DFT results

Within PBE+U, KCo2SnF9 (C2/c) is found to have a heat of formation of -2.44 eV/atom.

Within PBE, Sc3InAlN5 (C2/c) is found to have a calculated density of 5.119 g cm⁻³, an average nearest-neighbor distance ⟨dNN⟩ of 2.177 Å, a lattice parameter along the a axis of 5.519 Å, a lattice parameter b of 15.73 Å, a unit-cell parameter c of 5.497 Å and a conventional-cell β of 109.5 °.

Cd2SeTe (#160) was studied in PET-OMat-S+D3(BJ) (machine-learned potential), where its second-order elastic constant C44 equals 9.31 GPa, its VRH Poisson's ratio equals 0.375, its longitudinal wave velocity of the polycrystalline aggregate equals 3.219 km/s, its polycrystalline transverse sound velocity equals 1.440 km/s and its Debye temperature derived from elastic moduli equals 152.9 K.

Within PBEsol, GaAlO3 (#8) (ε = +3% along [001], all other strain components zero) is found to have an average nearest-neighbor distance ⟨dNN⟩ of 1.844 Å, a shortest Ga nearest-neighbour distance of 1.830 Å and a maximum distance from Ga to its first-shell neighbors of 2.070 Å.

Sn2SbAuTe5 (#156) was studied in r2SCAN, where its electronic density of states near the Fermi level (within about 0.2 eV) equals 0.573 states/eV per atom.

1T-RhTe2 (biaxial ε∥ = -2.4%, (0001) plane) was studied in PBE+rVV10L, where its atomic volume equals 23.7 A^3/atom. Experiment gives unstrained RhTe2 (Pa-3) a volume of 22.27 Å³/atom (diffraction).

Cd2CrO4 (#69) was studied in r2SCAN (remark: not the ground state), where its magnetization M equals 0.00 μB per atom.

quartz-type GaPO4 (biaxial ε∥ = +2%, (0001) plane) was studied in PBE+D3(BJ) (remark: doubtful), where its mh* (harmonic average over directions) equals 5.419 m_0.